RaTlO₃ (space group Pm3̄m, cubic) was studied in r²SCAN, where its calculated density equals 9.75 g/cc, its formation energy with respect to competing phases equals 113 meV per atom, its energy of cohesion equals 3.85 eV per atom and its electronic density of states at the Fermi level N(E_F) equals 0.30 per eV per atom.
Hg₉Po₄Se₅ (space group I4̄m2, tetragonal) was studied in r2SCAN+rVV10, where its calculated density equals 8.54 g/cc, its formation energy with respect to competing phases equals 43 meV per atom, its energy of cohesion equals 1.78 eV per atom and its electronic density of states at the Fermi level N(E_F) equals 0.01 per eV per atom.
LaSm3O4Te2 (space group P4mm) was studied in HSE06, where its calculated density equals 7.25 g/cc and its formation energy with respect to competing phases equals 5 meV per atom.
IrScSb (space group F4̄3m, cubic) was studied in r2SCAN+rVV10, where its calculated density equals 9.58 g/cc, its formation energy with respect to competing phases equals -68 meV per atom, its energy of cohesion equals 5.82 eV per atom and its electronic density of states at the Fermi level N(E_F) equals 0.81 per eV per atom.
Within r2SCAN+D4, ordered Ga₀.₅Al₀.₅Te₀.₅Se₀.₅ (space group P6₃mc, hexagonal) is found to have a calculated density of 4.53 g/cc and a formation energy with respect to competing phases of 43 meV per atom.
Within r²SCAN, Ca5Zr2Sb4 (space group P-4m2) is found to have a calculated density of 4.40 g/cc, a formation energy with respect to competing phases of 50 meV per atom, an energy of cohesion of 3.92 eV per atom and an electronic density of states at the Fermi level N(E_F) of 0.14 per eV per atom.
Ta₂CaS₄ (space group Pnnm, orthorhombic) was studied in r²SCAN, where its calculated density equals 6.42 g/cc and its energy of cohesion equals 5.83 eV per atom.
Within r²SCAN, GaScLaN₃ (space group Cc, monoclinic) is found to have a calculated density of 5.37 g/cc, a formation energy with respect to competing phases of 158 meV per atom and an energy of cohesion of 5.50 eV per atom.
Within PBEsol, Al₆Zn₈Cu₃Sc₂ (space group R3̄m, rhombohedral) is found to have a calculated density of 5.71 g/cc and an electronic density of states at the Fermi level N(E_F) of 0.21 per eV per atom.
Cr₃Fe₂Ag₃Li₄O₁₆ (space group R3m, rhombohedral) was studied in r2SCAN+U, where its calculated density equals 4.71 g/cc, its formation energy with respect to competing phases equals 89 meV per atom and its electronic density of states at the Fermi level N(E_F) equals 0.06 per eV per atom.
tricalcium aluminate (space group I4/mmm, tetragonal) was studied in r2SCAN+rVV10, where its calculated density equals 3.58 g/cc, its formation energy with respect to competing phases equals 39 meV per atom and its energy of cohesion equals 6.15 eV per atom. When Ca3Al2O6 (Pa-3) is measured, the density is 3.04 g/cm³ (293 K).
Sn₅Zn₆Sb₁₂ (space group I4̄3m, cubic) was studied in r²SCAN, where its calculated density equals 5.05 g/cc, its formation energy with respect to competing phases equals 121 meV per atom and its energy of cohesion equals 2.41 eV per atom.
Within r²SCAN, SrSbO₃ (space group P2₁/c, monoclinic) is found to have a calculated density of 5.97 g/cc, a formation energy with respect to competing phases of 128 meV per atom and an energy of cohesion of 4.77 eV per atom.
zinc-blende lithium fluoride (space group F4̄3m, cubic) was studied in r2SCAN+rVV10, where its calculated density equals 2.21 g/cc, its formation energy with respect to competing phases equals 56 meV per atom and its energy of cohesion equals 4.40 eV per atom. Experimentally, LiF (Fm-3m) has a density of 2.64 g/cm³ (single crystal, 295.4 K) and a cohesive energy of 4.46 eV per atom (with the zero-point energy taken out).
AlZn₂CuTe₄ (space group I4̄, tetragonal) was studied in r2SCAN+rVV10, where its calculated density equals 5.50 g/cc, its formation energy with respect to competing phases equals 1 meV per atom and its energy of cohesion equals 3.11 eV per atom.
Within r2SCAN+rVV10, Ta2ReMn (space group Fm-3m) is found to have a calculated density of 16.51 g/cc, a formation energy with respect to competing phases of 28 meV per atom, an energy of cohesion of 7.34 eV per atom and an electronic density of states at the Fermi level N(E_F) of 0.22 per eV per atom.
copper(I) selenide (space group P2₁/c, monoclinic) was studied in r2SCAN+rVV10, where its calculated density equals 7.02 g/cc, its formation energy with respect to competing phases equals 28 meV per atom and its energy of cohesion equals 3.78 eV per atom. In the lab, Cu2Se (cubic, Fm-3m) shows a density of 6.749 g/cm³ (303 K). In the lab, Cu2Se (phase not stated) shows a cohesive energy of 3.34 eV per atom (heats of formation).
V3B7 (space group P6/m) was studied in r²SCAN, where its calculated density equals 4.73 g/cc, its formation energy with respect to competing phases equals 26 meV per atom, its energy of cohesion equals 6.41 eV per atom and its electronic density of states at the Fermi level N(E_F) equals 0.27 per eV per atom.
Within r²SCAN, Be₂Ni₃Si₄ (space group Imm2, orthorhombic) is found to have a calculated density of 4.65 g/cc, a formation energy with respect to competing phases of 69 meV per atom, an energy of cohesion of 4.80 eV per atom and an electronic density of states at the Fermi level N(E_F) of 0.35 per eV per atom.
magnesium telluride (space group R3̄m, rhombohedral) was studied in r2SCAN+rVV10, where its calculated density equals 4.85 g/cc, its formation energy with respect to competing phases equals 24 meV per atom and its energy of cohesion equals 3.16 eV per atom. Measurements on MgTe (phase not stated) find a cohesive energy of 2.86 eV per atom (heats of formation). Measurements on MgTe (wurtzite, P63mc) find a density of 3.85 g/cm³.
MgNi2Ge (space group Fm-3m) was studied in r²SCAN, where its calculated density equals 7.14 g/cc, its formation energy with respect to competing phases equals 115 meV per atom, its energy of cohesion equals 3.97 eV per atom and its electronic density of states at the Fermi level N(E_F) equals 0.51 per eV per atom.
MgLi₁₁Si₄ (space group P4̄3m, cubic) was studied in r²SCAN, where its calculated density equals 1.47 g/cc, its formation energy with respect to competing phases equals 42 meV per atom, its energy of cohesion equals 2.60 eV per atom and its electronic density of states at the Fermi level N(E_F) equals 0.30 per eV per atom.
Within r²SCAN, ordered Mg₀.₅Hg₀.₂₅Zn₀.₂₅Sb (space group P2₁, monoclinic) is found to have a calculated density of 6.00 g/cc, a formation energy with respect to competing phases of 64 meV per atom and an energy of cohesion of 2.13 eV per atom.
Within r²SCAN, Al2SiO5 (space group Cmc21) is found to have a calculated density of 2.60 g/cc, a formation energy with respect to competing phases of 70 meV per atom and an energy of cohesion of 6.39 eV per atom. When Al2SiO5 (β) is measured, the density is 3.25 g/cm³.